First-principles data

## A-site-ordered perovskite Cu3Mn4ThO12, double counting: fixed, kelvin: 600
PBEsol+DMFT at 600 K with a fixed double counting results
magnetic-ion character at the poorer band edge in DMFT, set to 0 if gapless or if a wide band determines the gap: 0.0 %

## orthorhombic Pd9Al (Cmmm)
PBE results
formation energy from the elements: -0.27 eV/atom

## orthorhombic Pb2Th5O11F2 (Imm2)
r2SCAN results
cell volume per atom: 16.2 Å3/atom

## Co4H (P-3m1)
r2SCAN results
formation energy from the elements: 0.05 eV/atom

## monoclinic SbAsF8 (P2_1/m)
r2SCAN+rVV10 results
cell volume per atom: 14.8 Å3/atom
experiment: volume = 15.48 Å³/atom (diffraction)

## LuAuS2 (P21/c)
r2SCAN results
formation energy from the elements: -1.43 eV/atom

## monoclinic Na2LaBiTe4 (C2/m)
r2SCAN+rVV10 results
calculated density: 5.65 g/cm^3
energy relative to competing phases: 9 meV atom⁻¹
energy of cohesion: 3.52 eV/atom

## trigonal CsMn2Sb2 (P-3m1)
r2SCAN results
calculated density: 4.98 g/cm^3
energy relative to competing phases: 56 meV atom⁻¹
energy of cohesion: 2.80 eV/atom
total density of states (TDOS) at EF: 0.31 per eV per atom

## orthorhombic MnO (manganese monoxide) (Iba2)
r2SCAN+U results
formation energy from the elements: -1.91 eV/atom
experiment: MnO (cubic, Fm-3m): formation enthalpy = -385 kJ/mol (298 K)

## trigonal Li4MnN5 (P-3)
PBE results
cell volume per atom: 13.3 Å3/atom

## tetragonal Cs5Co3O8 (I-4)
r2SCAN+U results
remark: the magnetic order is undecided
net magnetization: 0.38 μB/atom

## Chevrel-phase GdMo6Se8
r2SCAN results
calculated energy band gap: 0.00 eV
experiment: band gap = 0 eV (PbMo6S8 type, a metal, no gap)

## KY2CuSe4 (Cmcm)
r2SCAN+rVV10 results
net magnetization: 0.00 μB/atom

## Ca3BeTiN4 (P-1)
r2SCAN results
calculated density: 2.98 g/cm^3
energy of cohesion: 5.07 eV/atom

## cubic Mn4Rh3Te4 (P-43m)
r2SCAN+rVV10 results
calculated density: 7.79 g/cm^3
energy of cohesion: 4.19 eV/atom
total density of states (TDOS) at EF: 0.37 per eV per atom

## BiCuOS (P4/nmm)
HSE06 results
calculated energy band gap: 1.43 eV
experiment: band gap = 1.07 eV (approximate)

## orthorhombic AgF2 (silver difluoride) (Cmce)
a study of an altermagnet's splitting in HSE06 (with r2SCAN's k-mesh correction) results
average altermagnetic spin splitting (HSE06): 0.052 eV

## hexagonal Ta3Ni3B2P (P-62m)
PBE results
cell volume per atom: 11.8 Å3/atom

## cubic BaRhSi (P2_13)
r2SCAN+rVV10 results
calculated density: 6.17 g/cm^3
energy of cohesion: 5.03 eV/atom
total density of states (TDOS) at EF: 0.78 per eV per atom

## β-FeB (Pnma)
r2SCAN results
net magnetization: 0.00 μB/atom
experiment: saturation moment per atom = 0.549 μB (powder, magnetometry)

## rhombohedral CoO(OH) (cobalt oxide hydroxide) (R3m)
r2SCAN+U results
net magnetization: 0.00 μB/atom

## orthorhombic Tl2CuCoCl6 (Cmc2_1)
r2SCAN+U+rVV10 results
net magnetization: 0.20 μB/atom

## monoclinic CdB6O10 (C2)
r2SCAN results
net magnetization: 0.00 μB/atom

## tetragonal Au3NbTe4 (P-42m)
r2SCAN+rVV10 results
calculated density: 8.88 g/cm^3
energy relative to competing phases: 88 meV atom⁻¹
energy of cohesion: 3.69 eV/atom